- WMoSeTe3 [P3m1, #156], neutral Te vacancy (site 3 of 3), 24 atoms per supercell, pure elements as reference: DFT-PBE (remark: doubtful: it includes the strain energy of another functional's geometry) defect formation energy 2.10 eV
- MnFe6Co [P4/mmm, #123], Pd on the Co site, on 1 of 4 sublattice sites: DFT (r2SCAN) (remark: doubtful: it includes the strain energy of another functional's geometry) substitutional energy 0.37 eV
- YScInN3 [I4mm, #107], neutral Sc vacancy, cell size N_atoms = 30: DFT-PBEsol average outward displacement of the defect's nearest neighbors 0.235 angstrom, maximum atomic displacement in the host lattice 0.369 angstrom
- Ru2PS2Br [P21, #4], Te on the Br site, on 1 of 4 sublattice sites: DFT-PBEsol (remark: doubtful: it includes the strain energy of another functional's geometry) substitutional energy 0.35 eV
- zinc-blende InP(110) surface [F-43m, #216], 4.2 Å thick film: DFT (LDA) ionization potential (IP) 5.42 eV; vs experimental value: ionisation energy 5.77 eV (single crystal, (110) face, 1x1 surface)
- Ge [P-3m1, #164], Sn substitutional, on 1 of 36 sublattice sites: DFT (LDA) (remark: doubtful: it includes the strain energy of another functional's geometry) substitutional energy 0.25 eV
- B19 MoIr(001) surface [Pmma, #51], 14.4 Å thick film: vdW-DF-cx vacuum work function 4.82 eV
- MgCd2ZnO4 [R3m], neutral Cd-on-Zn antisite, 32-atom cell, from the pure elements: MACE-MPA-0+D3(BJ) (machine-learned potential) defect formation energy 0.80 eV
- IrRh5, (100) film, about 13 Å thick ({111} on the underlying cubic axes): DFT (r2SCAN) vacuum work function 5.07 eV
- VHfZrNbO8 [I-4, #82]: LAK (remark: doubtful: it includes the strain energy of another functional's geometry) mixing enthalpy with respect to I-4 VHf2NbO8 and I-4 VZr2NbO8 1.333 meV atom⁻¹
- CdZnSSe(11-20) surface [P3m1, #156], 8.2 Å thick film: DFT-PBEsol ionization potential (IP) 5.92 eV
- Sb2Te3 [Pnma, #62], two-dimensional (2D) nanosheet, 1 ML: PBEsol+D3 electron affinity 3.90 eV
- ZrVSi(100) surface [P4/nmm, #129], 9.2 Å thick film: DFT (LDA) vacuum work function 4.13 eV
- Na2LiGaAs2 [Cmce], (110) surface, 9.2 Å film: DFT (LDA) (remark: doubtful: it includes the strain energy of another functional's geometry) surface energy per unit area 0.65 J/m^2
- Hg2ZnTe3 [C2, #5], Li on the Hg site, on 1 of 8 sublattice sites: r²SCAN+SOC (remark: doubtful: it includes the strain energy of another functional's geometry) substitutional energy -0.88 eV
- ordered Ge0.125Si0.875 [P3m1, #156]: DFT (r2SCAN) computed widest gap in the density of states around E_F 0.565 eV, computed gap between the highest occupied and lowest unoccupied levels 0.565 eV
- Rb2Hf2O5 [P4/mmm], Ba substituting for Rb (20-fold site), 1 in 8: DFT-PBE cell parameter a 4.094 angstrom, cell length c 9.029 angstrom, average distance from the dopant site to its 20 nearest neighbors 3.209 angstrom, ΔV_atom/V_atom 0.250 %
- PbCdTe2 [R-3m], (11-20) surface, 4.4 Å film: DFT-PBE (remark: doubtful: it includes the strain energy of another functional's geometry) surface energy per unit area 0.09 J/m^2
- SnGeHf2O6, Zr on the Hf site in a sheet, on 1 of 6 sublattice sites: LAK (remark: doubtful) ionization potential (IP) 6.24 eV
- ZnZr2 [I4/mmm], (101) surface, 15.8 Å film: DFT-PBE vacuum work function 3.38 eV
- ordered CdSe0.5Te0.5(11-20) surface [R3m, #160], 9.1 Å thick film: HSE06@PBE electron affinity 4.03 eV
- TiHfCN [P4/mmm, #123], neutral interstitial H, cell size N_atoms = 32: DFT-PBEsol DOS near E_F (about ±0.4 eV) 0.297 states/eV per atom
- ordered Hf0.5Ti0.5O2 [P-421m, #113]: DFT-PBE ΔH_f -3.26 eV atom⁻¹; vs experimental value: HfTiO4 (orthorhombic alpha-PbO2 type, disordered, Pbcn): formation enthalpy -2034 kJ/mol (powder, 298 K, oxide-melt solution calorimetry with tabulated oxide enthalpies)
- NbSe2 [P63/mmc, #194], two-dimensional (2D) nanosheet, layer count 2: PBE+D3(BJ) nearest-neighbor distance averaged over all atoms 2.597 angstrom, thickness between the outermost atoms 9.713 angstrom, mean interlayer spacing ⟨d⟩ 6.339 angstrom